KO4Cl [I41/a, no. 88] / DFT-PBEsol / harmonic mean of the directional hole effective masses: 4.607 m0
CuAu-ordered Ga2PAs [P-4m2] / DFT-PBE / lowest optical-branch frequency at the BZ center (negative for an imaginary mode): 88.68 cm-1
rutile GeO2, uniaxially strained by -1% along [001] / PET-OMat-S+D3(BJ) (machine-learned potential) / lowest optical-branch frequency at the BZ center (negative for an imaginary mode): 104.6 cm-1
WAl5 [P6322, no. 182], uniaxially strained by -0.8% along [0001] / DFT (LDA) / N(E) within ~0.4 eV of EF: 0.179 states/eV per atom / elastic strain energy: 0.792 meV/atom / uniaxial stress (+ tensile, − compressive): -2.247 GPa
Mn2SeSO8 [Amm2, no. 38], ferromagnetic / PBE0 / theoretical band-gap energy: 4.3 eV
cubic KNbO3, -2.25% biaxial strain parallel to (110), zero out-of-plane strain / DFT-PBE / lowest optical-branch frequency at the BZ center (negative for an imaginary mode): -187.2 cm-1
MnFe2Ni9 [P4/mmm, no. 123], +3% equibiaxial strain in (110) / revPBE / magnetic moment: 1.2 μ_B/atom
RuPd [Pm-3m, no. 221] / DFT-r2SCAN / volume: 14 Å3/atom
BaPbHf2O6 [Amm2] / DFT-PBEsol (remark: doubtful) / E_form: -3.1 eV/atom
defect chalcopyrite ZnGa2Te4 / PET-MAD-S 1.6 (machine-learned potential) / volume: 31 Å3/atom
W2CoPt [Pmm2] / SCAN / N(E) within ~0.2 eV of EF: 0.503 states/eV per atom / average vF: 5.008 10⁵ m/s
Bi2Ga2Al2Se9 [Pbam, no. 55] / mBJ / theoretical band-gap energy: 1.1 eV
ordered NiSi0.5Ge0.5 [Pmc21, no. 26] / SevenNet-0 (machine-learned potential) / E_form: -0.4 eV/atom
Ga6P2AsSb3 [Pmm2, no. 25] / DFT-PBEsol / lowest optical-branch frequency at the BZ center (negative for an imaginary mode): 42.07 cm-1
beta-Si3N4 [P63/m], at 16 GPa / DFT-PBEsol / volume: 10 Å3/atom; vs experiment: Si3N4 (P63/m) at ambient pressure: volume = 10.39 Å³/atom (150 K, diffraction)
AlBN2 [P3m1, no. 156], +1% equibiaxial strain in (0001) / DFT-PBEsol / out-of-plane strain ε⊥ for the (0001) orientation: -0.363 %
Ga4P2AsSb [Amm2] / DFT-r2SCAN / harmonic mean of the directional hole effective masses: 0.153 m0 / G_VRH: 47.27 GPa / Hill-averaged Young's modulus: 116.5 GPa / polycrystalline Poisson's ratio ν (Hill average): 0.232 / empirically predicted hardness HV: 7.138 GPa
HgBa2Ca2Cu3O8 [P4/mmm], +1.6% uniaxial strain along [100] / MACE-MPA-0 (machine-learned potential) / volume: 16 Å3/atom
delafossite CuAlO2 [R-3m, no. 166], +1.2% equibiaxial strain in (0001) / DFT-PBE / static εr: 10; vs experiment: unstrained CuAlO2 (R-3m): static permittivity = 5.5 (single crystal, along c, polarized infrared reflectance)
6H-ZnS [P63mc, no. 186] / DFT (LDA) / theoretical minimum direct band gap: 2.153 eV; vs experiment: band gap = 3.84 eV (6H)
ordered Ga0.75Al0.25Sb [Pmm2, no. 25] / DFT (LDA) / theoretical band-gap energy: 0.2 eV
Mg2Zn3S4Se [R3m] / PET-OMat-S (machine-learned potential) / bulk modulus B: 59 GPa
WSSe [R3m, no. 160], at 2 GPa / GFN1-xTB (tight binding) / volume: 17 Å3/atom
LaYO3 [P21/m, no. 11] / PW91 (remark: doubtful: it includes the strain energy of another functional's geometry) / E_form: -3.6 eV/atom